Calculated properties

GFN1-xTB (tight binding) predicts that a sheet of PtSe2 (+2.4% uniaxial strain in its plane, at right angles to a shortest lattice vector) has a computed electronic band gap of 0.91 eV.
r2SCAN+D3(BJ) predicts that a sheet of As2Te3 (+0.8% biaxial strain in its plane) has an E_vac − E_VBM of 4.89 eV.
PBE+U predicts that MnTiO3F2 [P2_1/m, monoclinic] has a ΔHf of -2.64 eV atom⁻¹.
DFT-PBE predicts that Al3RhRu5Ti3 [P4mm, tetragonal] (+4.5% strain along the [100] axis, no transverse cell relaxation) has a computed electronic band gap of 0.00 eV.
DFT-PBEsol predicts that Sn2GaCuO6 [R3, rhombohedral] has a cell length a of 5.326 Å, a unit cell dimension c of 13.89 Å, a mass density of 6.815 g/cm³ and a ⟨dNN⟩ of 2.002 Å.
r2SCAN+rVV10 predicts that CdLiCsF4 [P4/mmm, tetragonal] (using the CsLiCoF4 cell parameters) has a computed electronic band gap of 3.67 eV.
DFT-PBEsol gives LiCl [P63mc] (remark: without LO-TO splitting) a maximum zone-center phonon frequency (no LO-TO splitting) of 372 cm-1. Measurements on LiCl (Fm-3m) find a highest zone-centre phonon of 201 cm⁻¹ (film, far-infrared transmission).
DFT-PBE gives cubic perovskite HfPbO3 a volume per atom of 14.4 Å³ per atom. Experimentally, HfPbO3 (Pbam) has a volume of 14.10 Å³/atom (100 K, diffraction).
DFT-PBE gives C15 PbAu2 a cell length a of 8.107 Å, a mass density of 14.98 g/cm³ and a ⟨dNN⟩ of 3.031 Å. Measurements on PbAu2 (Fd-3m) find a = 7.93 Å (cF24).
GW (G₀W₀@PBE) gives Bi2Mg2Ca [P-3m1, trigonal] (uniaxial strain ∥ [0001]: +1.5%) a computed direct band gap of 1.093 eV.
DFT (r2SCAN) gives a 2D form of NbAlAs2Br2 (remark: doubtful) a conduction band minimum below the vacuum level of 4.97 eV.
DFT-PBEsol gives cubic perovskite BaLiH3 a ΔHf of -0.57 eV atom⁻¹.